Simulation summary

Q: What does r²SCAN+rVV10 give for MgBe2S3 (Cc)?
A: The shear modulus μ is 42 GPa and the modulus of elasticity in tension is 106 GPa.

Task: estimate the r²SCAN result for K12MoO6 (R-3).
Answer: shear modulus μ 3 GPa and modulus of elasticity in tension 8 GPa

Q: What does r²SCAN give for Fe3Al2Si3 (P-1)?
A: The shear modulus μ is 132 GPa and the modulus of elasticity in tension is 321 GPa.
In experiments on it, the shear modulus is 102 GPa (polycrystal, 98% dense, ultrasonic sound velocities) and the Young's modulus is 249 GPa (polycrystal, 98% dense, ultrasonic sound velocities).

Q: What does r²SCAN give for Sc4Hf2Tc3Al3 (P-3m1)?
A: The shear modulus μ is 55 GPa and the modulus of elasticity in tension is 142 GPa.

Q: What does r²SCAN give for CaY7N8 (Fm-3m)?
A: The shear modulus μ is 106 GPa and the modulus of elasticity in tension is 261 GPa.

Task: estimate the r²SCAN result for MgAl2SiN4 (P2_1).
Answer: shear modulus μ 120 GPa and modulus of elasticity in tension 299 GPa

Task: estimate the r²SCAN result for CeHf3Zr4O16 (I-4m2).
Answer: shear modulus μ 65 GPa and modulus of elasticity in tension 176 GPa

Q: What does r²SCAN+rVV10 give for MgGa2SiAs4 (I-4)?
A: The shear modulus μ is 38 GPa and the modulus of elasticity in tension is 97 GPa.

Q: What does r²SCAN+rVV10 give for Li2Sn2S3 (C2/m)?
A: The shear modulus μ is 21 GPa and the modulus of elasticity in tension is 51 GPa.

Q: What does r²SCAN give for Nb3Mo3AlSi (R3)?
A: The shear modulus μ is 112 GPa and the modulus of elasticity in tension is 286 GPa.

Task: estimate the r²SCAN result for Na2W2O7 (Cmce).
Answer: shear modulus μ 29 GPa and modulus of elasticity in tension 73 GPa

Q: What does r²SCAN give for Ba3Be4Si4B4O21 (Pc)?
A: The shear modulus μ is 86 GPa and the modulus of elasticity in tension is 207 GPa.

Q: What does r²SCAN give for Ag2Pd3O9 (Cmmm)?
A: The shear modulus μ is 38 GPa and the modulus of elasticity in tension is 105 GPa.

Q: What does r²SCAN give for TlBiO2 (C2/c)?
A: The shear modulus μ is 12 GPa and the modulus of elasticity in tension is 29 GPa.

Task: estimate the r²SCAN+rVV10 result for TaNi2TeSe (Pnma).
Answer: shear modulus μ 27 GPa and modulus of elasticity in tension 70 GPa

Q: What does r²SCAN+rVV10 give for Li3Zr2TiRh3Sn2Ge (I-4m2)?
A: The shear modulus μ is 75 GPa and the modulus of elasticity in tension is 191 GPa.

Task: estimate the r²SCAN result for β-GaS (P6_3/mmc).
Answer: shear modulus μ 17 GPa and modulus of elasticity in tension 42 GPa

Task: estimate the r²SCAN result for ScHf2N3 (P-3m1).
Answer: shear modulus μ 183 GPa and modulus of elasticity in tension 443 GPa

Task: estimate the r²SCAN result for Sc2SiSe (Cmcm).
Answer: shear modulus μ 63 GPa and modulus of elasticity in tension 154 GPa

Task: estimate the r²SCAN result for Ca3YO4 (I4/mmm).
Answer: shear modulus μ 87 GPa and modulus of elasticity in tension 214 GPa

Task: estimate the r²SCAN result for La3RhO (Pnma).
Answer: shear modulus μ 21 GPa and modulus of elasticity in tension 57 GPa

Task: estimate the r²SCAN result for BaCaTl6 (P4/mmm).
Answer: shear modulus μ 15 GPa and modulus of elasticity in tension 40 GPa

Q: What does r²SCAN give for Fe3Ag3Zn2 (P4/mmm)?
A: The shear modulus μ is 37 GPa and the modulus of elasticity in tension is 101 GPa.

Q: What does r²SCAN give for K2TaSbO6 (R3)?
A: The shear modulus μ is 35 GPa and the modulus of elasticity in tension is 92 GPa.